First-principles data

At the GGA-PBE level, TiAlP2 (P-4m2) shows a V/N of 21.5 A^3/atom. At the GGA-PBEsol level, TaNbO4 (Pmmm) (at 3 GPa) shows a V/N of 11.5 A^3/atom. According to GGA-PBEsol, Ba2SrTi3O9 (Cmmm) (-1.5% biaxial strain in the (001) plane) has a V/N of 12.1 A^3/atom. According to DFT-LDA, GeBiSb3Te7 (P3m1) has a V/N of 29.9 A^3/atom. According to GGA-PBEsol, TaP (I41md) has a V/N of 15.5 A^3/atom. At the r²SCAN level, Mg2HgZnO4 (P4/mmm) shows a V/N of 11.2 A^3/atom. At the r²SCAN level, PdIr3GeSi (Pmma) shows a V/N of 14.3 A^3/atom. According to GGA-PBEsol, tetragonal yttrium oxide chloride has a V/N of 16.4 A^3/atom. As measured, it has a volume of 16.75 Å³/atom (diffraction). At the PBE+D3(BJ) level, Al3Sb (I4/mmm) shows a V/N of 19.1 A^3/atom. According to PET-OMat-S (machine-learned potential), CdBe4Se5 (I-4m2) has a V/N of 19.5 A^3/atom. According to GFN1-xTB (tight binding), Ge8Si7C (Cm) has a V/N of 21.4 A^3/atom. According to BLYP, RhCu3 (Cmme) (at 4 GPa) has a V/N of 13.1 A^3/atom. According to MACE-MPA-0 (machine-learned potential), H2CdGeO4 (Pm) (-0.5% biaxial strain in the (001) plane) has a V/N of 9.4 A^3/atom. According to SevenNet-0 (machine-learned potential), Ce3Tl (Pm-3m) has a V/N of 28.2 A^3/atom. At the GGA-PBEsol level, Sn3SiGe2N6 (C2/m) shows a V/N of 12.1 A^3/atom. At the GGA-PBE level, cadmium hafnate (Cm) shows a V/N of 12.9 A^3/atom. At the DFT-LDA level, cubic perovskite yttrium monoaluminate (at 15 GPa) shows a V/N of 9.2 A^3/atom. In the lab, YAlO3 (P63/mmc) at ambient pressure shows a volume of 12.34 Å³/atom (diffraction). At the MACE-MPA-0 (machine-learned potential) level, MgTi4O8 (R-3m) shows a V/N of 11.6 A^3/atom. At the PBE+D3(BJ) level, HgMg2SeTe2 (P3m1) (-1.2% biaxial strain in the (0001) plane) shows a V/N of 31.3 A^3/atom. At the MACE-MPA-0 (machine-learned potential) level, CoMnV2O7 (C2) shows a V/N of 13.0 A^3/atom. At the GGA-PBEsol level, KLaPbNbO6 (F-43m) (at 2.5 GPa) shows a V/N of 14.5 A^3/atom. According to GGA-PBE, Hf4Zr3C3N4 (I4mm) (+1% uniaxial strain along [100]) has a V/N of 12.3 A^3/atom. At the GGA-PBEsol level, Ga2B2N3P (Amm2) shows a V/N of 10.1 A^3/atom. At the PET-OMat-S (machine-learned potential) level, FeCoPt2B2 (Fmm2) shows a V/N of 11.0 A^3/atom.